DFT results

Task: estimate the HSE06 result for Ni4InSn2Sb [I4/mmm].
Answer: average DOS within approximately ±0.2 eV of the Fermi level 0.490 states/eV per atom

Task: estimate the rVV10 result for NbPt4Se8Te2 [P3m1, #156] (P = 0.5 GPa).
Answer: average DOS within approximately ±0.4 eV of the Fermi level 0.393 states/eV per atom

Task: estimate the MS-PBEl result for RuF2Br2 [Cmmm, #65] (remark: not the ground state; doubtful: it includes the strain energy of another functional's geometry).
Answer: formation energy -0.9 eV atom⁻¹

Q: What does PBEsol give for Co2Pt [Cmcm, #63] (-1.2% axial strain in the [100] direction)?
A: The strain energy per atom is 1.395 meV/atom and the uniaxial stress (+ tensile, − compressive) is -2.840 GPa.

Q: What does rVV10 give for C16H10ZnN4S4 [C2, #5] (-1% equibiaxial strain in (010))?
A: The harmonic mean of the directional hole effective masses is 4.331 m_e, the strain energy per atom is 0.098 meV/atom and the mean biaxial stress (tension positive) is -0.146 GPa.

Task: estimate the r2SCAN result for La2Pd4GeSb3 [P-4m2, #115].
Answer: formation energy -1.0 eV atom⁻¹

Task: estimate the SCAN result for Co2Ga2Ge [P-3m1, #164].
Answer: average DOS within approximately ±0.2 eV of the Fermi level 0.638 states/eV per atom

Task: estimate the PET-MAD-S 1.6 (machine-learned potential) result for Cs2Te5 [C2/m, #12].
Answer: polycrystalline shear modulus in the Voigt-Reuss-Hill approximation 7.35 GPa, Young's modulus E in the Hill approximation 18.78 GPa, ν_H 0.277, longitudinal sound speed in the polycrystalline material 2.188 km s⁻¹, polycrystalline transverse sound velocity 1.215 km s⁻¹ and Debye temperature (elastic) 115.0 K

Q: What does MGGAC give for moganite (SiO2) (+3% strain along [100], no Poisson relaxation)?
A: The theoretical lowest direct band-gap energy E_dir is 7.163 eV.
Experimentally, unstrained SiO2 (P42/mnm) has an optical gap of 8.75 eV (single crystal, 290 K, optical absorption threshold).

Q: What does PET-OMat-S (machine-learned potential) give for ordered Hf2.5Ti1.5Ta3 [Pm, #6] (remark: without LO-TO splitting)?
A: The highest Γ-point phonon frequency is 206 cm-1.

Task: estimate the rev-vdW-DF2 result for AlBiSiS [P3m1].
Answer: formation energy -0.3 eV atom⁻¹

Q: What does B1WC give for ScInS2 [R-3m]?
A: The atomic volume is 22 Å3/atom.

Q: What does r2SCAN give for GaSc2N3 [Imm2, #44] (remark: doubtful)?
A: The harmonic mean of the directional hole effective masses is 2.686 m_e.

Task: estimate the PBEsol result for MgLa3N [Pmmm, #47].
Answer: theoretical band gap 0.0 eV

Q: What does PBEsol give for SrCu2SiTe4 [I222, #23] (remark: doubtful: it relaxed to a cell whose proportions differ from the given one's by over 8%)?
A: The lowest ω_opt(Γ) (< 0 if imaginary) is -59.43 cm-1.

Task: estimate the LDA result for Bi2O2Te [I4/mmm, #139] (shear strain of +4.5% between the [100] and [001] directions).
Answer: average DOS within approximately ±0.2 eV of the Fermi level 0.053 states/eV per atom, strain energy per atom 4.483 meV/atom and τ 1.638 GPa